| Crystal | Symmetry | Case | Method | Remark | Result | observed |
|---|---|---|---|---|---|---|
| MoS2Se2V | P3m1 | - | LDA | - | maximum local spin moment 0.577 μ_B | - |
| Mn3OPt | P-4m2 | - | r2SCAN | - | cell volume per atom 13.5 A^3/atom | - |
| L12 MnPt3 | - | in the ferromagnetic phase | PBEsol | - | a-axis lattice constant 3.876 Å; theoretical density 18.25 g/cm^3; mean nearest-neighbour (NN) spacing 2.741 Å | MnPt3 (Pm-3m): a = 3.89 Å |
| Sr2CrReO6 | Fm-3m | -3% biaxial strain in the (111) plane | PBE | doubtful | calculated E_gap 0.00 eV | Sr2CrReO6 (Fm-3m): band gap = 0.21 eV (film, optical absorption and electrical transport) |
| L10 FeNi | P4/mmm | ε_biax = -1% in the (001) plane | EAM (force field) | without LO-TO splitting | top zone-centre optical mode 504 cm-1 | - |
| CGe2 | I4/mmm | - | LDA | - | ⟨vF⟩ 8.811 10⁵ m/s | - |
| ClFSr | P4/nmm | fixed BaFCl cell | PBEsol | doubtful | ⟨d⟩ from the Sr site to its 4 NNs 2.561 Å | - |
| Ga2NP | P-6m2 | fixed Al2NP cell | rev-vdW-DF2 | - | mean nearest-neighbour (NN) spacing 2.112 Å; ⟨d⟩ from the Ga site to its 3 NNs 2.112 Å | - |
| SnSi2O6 | C222 | -1.5% biaxial strain in the (100) plane | PBE | - | a-axis lattice constant 5.305 Å; b lattice parameter 9.477 Å; lattice parameter c 5.824 Å; theoretical density 3.072 g/cm^3; mean nearest-neighbour (NN) spacing 1.659 Å; minimum first-shell distance around O 1.621 Å | - |
| N2NaSb | R-3m | - | HSE06@PBE | - | calculated E_gap 2.68 eV | - |
| protoenstatite (MgO3Si) | - | - | LDA | - | a-axis lattice constant 9.209 Å; b lattice parameter 8.620 Å; lattice parameter c 5.281 Å; theoretical density 3.181 g/cm^3; mean nearest-neighbour (NN) spacing 1.692 Å; minimum first-shell distance around Si 1.593 Å | a = 9.257, b = 8.739, c = 5.319 Å (298 K, diffraction, on the paper's own axes), density = 3.101 g/cm³ (protoenstatite, 298 K, X-ray diffraction) |
| As4GaScY2 | P3m1 | external pressure of 3 GPa | PBE | doubtful: the gap is so narrow that the bands may be crossed or inverted | calculated E_gap 0.07 eV | - |